PtSi4TiZr2 [Pm, No. 6]
functional: SCAN
density of electronic states g(E) within roughly 0.2 eV on either side of the Fermi level: 0.376 states/eV per atom

LiNaNbO6Ta [R3, No. 146], +1.2% uniaxial strain along [0001]
functional: DFT-PBE
lattice parameter a: 5.322 angstrom
c-axis length: 15.47 angstrom
density ρ: 5.249 g cm⁻³
average nearest-neighbor distance: 1.974 angstrom
distance from oxygen to the closest atom in its first coordination shell: 1.892 angstrom
largest O–ligand distance in the first coordination shell: 2.162 angstrom

tetragonal AgGaS2, +1% biaxial strain in the (001) plane
functional: PBE0@PBE
calculated smallest direct gap: 2.654 eV
experimental value: unstrained AgGaS2 (chalcopyrite, I-42d): band gap 2.55 eV

CMg2Na2S [P4mm, No. 99]
functional: DFT-PBEsol
density ρ: 2.137 g cm⁻³
average nearest-neighbor distance: 2.444 angstrom
lattice parameter a: 4.082 angstrom
c-axis length: 6.468 angstrom
average of the 2 shortest interatomic distances from the Mg site: 2.211 angstrom

Rb4CuPBr3 [P-6m2], at 2 GPa
functional: revTPSS
density of electronic states g(E) within roughly 0.2 eV on either side of the Fermi level: 0.220 states/eV per atom
DOS spin polarization near E_F: 12.64 %
largest local magnetic moment (spin contribution): 0.064 Bohr magnetons

Ge3Si5 [Pmm2, No. 25], +3% biaxial strain in the (001) plane
functional: DFT-PBEsol
largest Ge–ligand distance in the first coordination shell: 2.441 angstrom
perpendicular strain ε_⊥ along the (001) normal: -2.515 %

fcc In
functional: DFT-r2SCAN
volume per atom: 26.3 Å³/atom
experimental value: In (I4/mmm): volume 26.02 Å³/atom (diffraction)

B3Ba3F3HgMg2O9 [R3, No. 146]
functional: DFT-PBE
volume per atom: 14.7 Å³/atom